Computed values

According to PET-MAD-S 1.6 (machine-learned potential), SrCu2SiTe4 (I222) (remark: without LO-TO splitting) has a top zone-centre optical mode of 354 cm⁻¹. At the rev-vdW-DF2 level, SF6 (Im-3m) (at 6 GPa) shows an electron effective mass of 0.83 mₑ. According to PBEsol+D3(BJ), Au2HgSiS3Se (Cm) has a directional harmonic mean hole mass ⟨1/m_h*⟩⁻¹ of 0.389 mₑ. According to DFT-HSE06, Ti3Si4C7 (R3m) (+1.6% biaxial strain in the (0001) plane) has a calculated E_g (direct) of 2.020 eV. According to SevenNet-l3i5 (machine-learned potential), SrPd2GeP (I4mm) has a Hill shear modulus of 29.29 GPa, a Hill-averaged Young's modulus of 78.56 GPa, an elastic constant C11 of 131.2 GPa, an elastic constant C12 of 41.88 GPa, an elastic constant C13 of 70.03 GPa and an elastic constant C33 of 116.0 GPa. At the DFT-r2SCAN level, CoPd4 (I4/mmm) (spins parallel) shows a magnetic moment per atom of 0.64 μB per atom. At the DFT-r2SCAN level, TiFe4In (F-43m) (remark: doubtful) shows an E_f of -0.10 eV per atom. According to DFT-PBEsol, NaCl-type LaP has an atomic volume of 26.7 Å³/atom. Measurements on it find a volume of 27.34 Å³/atom (diffraction). At the SCAN level, Y5LiIn4 (P4/mmm) shows a DOS within ~0.2 eV of E_F of 0.678 states/eV per atom. According to DFT-r2SCAN, Ba3Ti2O7 (Imm2) (-3% biaxial strain in the (010) plane) (remark: doubtful: two programs disagree under PBEsol) has a directional harmonic mean hole mass ⟨1/m_h*⟩⁻¹ of 1.314 mₑ. At the rev-vdW-DF2 level, W2Mo2Se3Te5 (P3m1) (-4.5% biaxial strain in the (0001) plane, other dimensions held) (remark: doubtful: the gap is so narrow that the bands may be inverted) shows a directional harmonic mean hole mass ⟨1/m_h*⟩⁻¹ of 0.495 mₑ. At the r2SCAN+rVV10 level, C26H18N4Ni (Cmc21) (at 4 GPa) shows an atomic volume of 7.8 Å³/atom. In experiments on C26H18N4Ni (Cmc21) at ambient pressure, the volume is 9.38 Å³/atom (150 K, diffraction).